Simulation summary

Crystal, Symmetry, System, experiment, Method, Remark, Theoretical band gap [eV]
wurtzite cadmium(II) telluride, -, "(0001)-plane biaxial strain: +1.6%, cell clamped out of plane", "CdTe (P63mc): band gap 1.47 eV (film, UV-Vis absorption)", WC, -, 0.64
cubic sodium monoxide (Na₂O), Pn3̄m, -, -, DFT (LDA), -, 0.64
tetragonal Cs₂AuO₄, I4/mmm, using the Cs₂AuF₄ cell parameters, -, DFT (PBE), -, 0.00
tetragonal CoNiSi₂, P4/mmm, (100)-plane biaxial strain: -1.2%, -, DFT (PBEsol), -, 0.00
monoclinic AgSbCl₄, C2/m, (100)-plane biaxial strain: +3%, -, rVV10, -, 1.37
monoclinic Pb₃Ge₅, Pm, using the Sn₃Ge₅ cell parameters, -, DFT (PBEsol), -, 0.00
rhombohedral Mg₃Pb₅S₇Se, R3m, (0001)-plane biaxial strain: +0.8%, -, DFT (PBEsol), doubtful: the gap is so narrow that the bands may be crossed or inverted, 0.09
Al2TaNbN4O2, P1, -0.8% uniaxial strain along [100], -, DFT (PBE), -, 2.88
ZnTe, F-43m, +2% biaxial strain in the (001) plane, unstrained ZnTe (F-43m): band gap 2.26 eV, HSE06@PBE, -, 1.72
triclinic CuFeV₄O₁₂, P1̄, uniaxial strain ∥ [100]: -0.5%, -, DFT (LDA), doubtful: the gap is so narrow that the bands may be crossed or inverted, 0.04
hexagonal TaMoS₄, P6̄m2, (0001)-plane biaxial strain: -1.2%, -, vdW-DF-cx, -, 0.00
rhombohedral Sn₄As₃, R3̄m, uniaxial strain ∥ [11̄00]: +3.6%, "unstrained Sn4As3 (laitakarite type, R-3m): band gap 0 eV (a metal, no gap)", DFT (PBEsol), -, 0.00
zinc-blende HgSe, F-43m, "+2.4% biaxial strain in the (111) plane, other dimensions held", unstrained HgSe (F-43m): band gap 0.0 eV (zero-gap material), r2SCANh, -, 0.23
cubic TiNbI₆, Fm3̄m, pressure: 1 GPa, -, DFT (LDA), -, 0.00
tetragonal CaPbHf₂O₆, P4/mmm, -, -, DFT (PBEsol), -, 3.21
siderite (iron(II) carbonate), R3̄c, spin polarization neglected, -, rVV10, -, 0.81
wurtzite carborundum, -, (0001)-plane biaxial strain: +1%, "unstrained SiC (2H, P63mc): band gap 3.3 eV (indirect)", DFT (PBEsol), -, 2.24
trigonal Sc₂Ge₂Te₅, P3̄m1, (101̄0)-plane biaxial strain: -0.8%, -, hybrid DFT (HSE06), -, 0.96
orthorhombic TaV₃O₈, Amm2, "ε = +1% along [010], all other strain components zero", -, DFT (PBEsol), -, 0.00
hexagonal MnMoN₂, P6̄m2, pressure: 3 GPa, -, hybrid DFT (HSE06), -, 0.00
hexagonal Pt₆GeSi₂, P6̄, -, -, DFT (r2SCAN), -, 0.00
trigonal YGaAl₂N₄, P3m1, uniaxial strain ∥ [0001]: -3%, -, HSEsol, -, 3.14
hexagonal PbZnSe₂, P6̄m2, pressure: 1 GPa, -, DFT (LDA), doubtful: the gap is so narrow that the bands may be crossed or inverted, 0.07
cubic HfNF, F4̄3m, uniaxial strain ∥ [111]: -3.6%, -, hybrid DFT (HSE06), -, 5.43